Computed values

| Crystal | Symmetry | Case | Theory | Calculated VBM–CBM gap [eV] | experimental value |
|---|---|---|---|---|---|
| C₄H₁₄F₂CoN₂O₆ | P2₁/c, no. 14 | - | HISS | 6.48 | - |
| RbAuF₆ | R3̄, no. 148 | (0001) plane strained biaxially by +0.5% | DFT (PBEsol) | 2.26 | - |
| scheelite-type ScVO4 | I41/a | -1% biaxial strain in the (001) plane | hybrid DFT (HSE06) | 4.11 | unstrained ScVO4 (I41/amd): optical gap 3.49 eV (77 K, lowest band of the luminescence excitation spectrum) |
| PdIn₅ | P4/mmm, no. 123 | - | WC | 0.00 | - |
| hexaindium heptasulfide (In₆S₇) | P2₁/m, no. 11 | (001) plane strained biaxially by -1.5% | BEEF-vdW | 0.36 | unstrained In6S7 (P21/m): band gap 0.75 eV (intrinsic dark conductivity) |
| Mn₂IrRu₂PtAl₂ | P4̄m2, no. 115 | - | HSEsol | 0.00 | - |
| C₅H₅FBrN | P2₁/m, no. 11 | - | Hartree-Fock | 10.32 | - |
| C3IN | P21/m | at 3 GPa | rev-vdW-DF2 | 2.25 | - |
| PtPd₁₅ | P6̄m2, no. 187 | cell parameters taken from PtAu₁₅ | hybrid DFT (HSE06) | 0.00 | - |
| AgAlGeS₄ | C2, no. 5 | - | HSEsol | 2.55 | - |
| Ti₂FeIr₂CuGa₂ | P4̄m2, no. 115 | - | vdW-DF-cx | 0.00 | - |
| CaZnBiSb | I4/mmm | on the lattice of SrZnBiSb | r2SCAN+SOC | 0.00 | - |
| C10H8Br2Fe | P21 | at 3 GPa | HSE06+D3(BJ) | 4.83 | - |
| Hf₃TeSeS₄ | - | ultrathin sheet | DFT (PBEsol) | 0.61 | - |
| Bi₃As₅Te₆ | Pm, no. 6 | (001) plane strained biaxially by -2% | hybrid DFT (HSE06) | 0.00 | - |
| La₄SnPbO₁₀ | P2/m, no. 10 | uniaxial strain ε = +4.5% along [010] | DFT (PBEsol) | 1.03 | - |
| Bi2Si3O9 | P63/m | at 2 GPa | evGW0@PBEsol | 5.59 | - |
| SrAgTeI | P4/nmm | - | DFT (PBEsol) | 0.00 | - |
| Mo₄GaTe₄Se₄ | F4̄3m, no. 216 | (001) plane strained biaxially by -1.5% | DFT (PBEsol) | 0.00 | - |
| Fe₃Ge | Pm3̄m, no. 221 | up-up-down spin configuration | AM05 | 0.00 | - |
| 1T-palladium diselenide | P3̄m1, no. 164 | uniaxial strain ∥ [0001]: +2.4%, transverse dimensions constant | HSE12s | 0.00 | unstrained PdSe2 (layered pentagonal, Pbca): band gap 0.5 eV (optical transmission and reflection) |
| BaRuPtO₆ | P3̄1c, no. 163 | - | hybrid DFT (HSE06) | 0.00 | - |
| Na₂MnSiSe₄ | P4̄, no. 81 | (100) plane strained biaxially by +0.5% | hybrid DFT (HSE06) | 2.92 | - |
| Si₂CGe | Cm, no. 8 | (001) plane strained biaxially by +0.75% | DFT (PBEsol) | 0.00 | - |